DFT results

hcp Fe (P63/mmc) (-1.5% uniaxial strain along [11-20]) was studied in DFT-r2SCAN (remark: doubtful), where its density of electronic states g(E) within roughly 0.2 eV on either side of the Fermi level equals 1.194 states/eV per atom and its mean magnitude of the group velocity on the Fermi surface equals 3.752 10⁵ m/s. Within Stillinger-Weber (force field), zinc-blende ZnS (F-43m) is found to have a VRH shear modulus G of 21.84 GPa, a Young's modulus (Voigt–Reuss–Hill average) of 59.99 GPa, an elastic stiffness coefficient c$_{11}$ of 104.5 GPa, an elastic stiffness coefficient c$_{12}$ of 66.17 GPa, an elastic stiffness coefficient c$_{44}$ of 23.81 GPa and a ν$_{H}$ of 0.373. Measurements on it find a shear modulus of 31.2 GPa (β), a Young's modulus of 74.5 GPa (zinc blende), a C11 of 100 GPa (sphalerite, single crystal, 298 K), a C12 of 64.4 GPa (zincblende), a C44 of 45 GPa (zincblende, 298 K) and a Poisson's ratio of 0.32 (β). Within DFT-PBE, MgCO3 (Pnma) is found to have a cell volume per atom of 9.9 Å^3/atom. Measurements on MgCO3 (R-3c) find a volume of 9.32 Å³/atom (diffraction). Within DFT-PBE, BaCaZr$_{2}$O$_{6}$ (barium calcium zirconium oxide) (Pmm2) (remark: doubtful: it includes the strain energy of another functional's geometry) is found to have a formation enthalpy of -3.22 eV per atom. Within rev-vdW-DF2, WMoTe$_{4}$ (tungsten molybdenum telluride) (P$\bar{3}$m1) (+1% biaxial strain in the (0001) plane) is found to have an a-axis length of 3.570 Å, a lattice constant c of 28.03 Å, a ρ$_{calc}$ of 8.482 g/cm^3, a mean nearest-neighbor separation of 2.740 Å, a shortest W–neighbor distance in the first coordination shell of 2.743 Å and a longest W–neighbour distance in the first coordination sphere of 2.743 Å. Within SevenNet-0 (machine-learned potential), Ba$_{2}$LaTaO$_{6}$ (barium lanthanum tantalum oxide) (R$\bar{3}$) is found to have a formation enthalpy of -3.14 eV per atom. Within DFT-PBEsol, intermetallic AuAg (P6$_{3}$/mmc) is found to have a formation enthalpy of 0.23 eV per atom. As measured, Ag0.5Au0.5 (alloy, Fm-3m) has a formation enthalpy of -0.95 kcal/mol, or -0.0412 eV/atom (solid solution). intermetallic TiMoCu$_{6}$ (Pmm2) was studied in DFT-r2SCAN, where its cell volume per atom equals 12.6 Å^3/atom. Within DFT-PBEsol, intermetallic CoPtPdZn (Pmm2) (-2% biaxial strain in the (100) plane) (remark: doubtful: it includes the strain energy of another functional's geometry) is found to have a ΔE vs. the undeformed cell of -5.900 meV/atom. Within PET-MAD-S 1.6 (machine-learned potential), Ge3Si3N8 (Cc) (+3% shear strain between [010] and [001]) is found to have a ΔE vs. the undeformed cell of 3.429 meV/atom and a shearing stress (τ) of 3.220 GPa. Within PET-OMat-S (machine-learned potential), ScBi$_{2}$FeO$_{6}$ (scandium bismuth iron oxide) (R3) (-1.2% biaxial strain in the (0001) plane) is found to have a cell volume per atom of 13.3 Å^3/atom. Within DFT-PBEsol, vacancy-ordered double perovskite potassium hexachlorotitanate is found to have an a-axis length of 9.715 Å, a ρ$_{calc}$ of 2.454 g/cm^3 and a mean nearest-neighbor separation of 2.578 Å. Measurements on K2TiCl6 (Fm-3m) find a = 9.78 Å (cubic) and a density of 2.4 g/cm³ (298 K).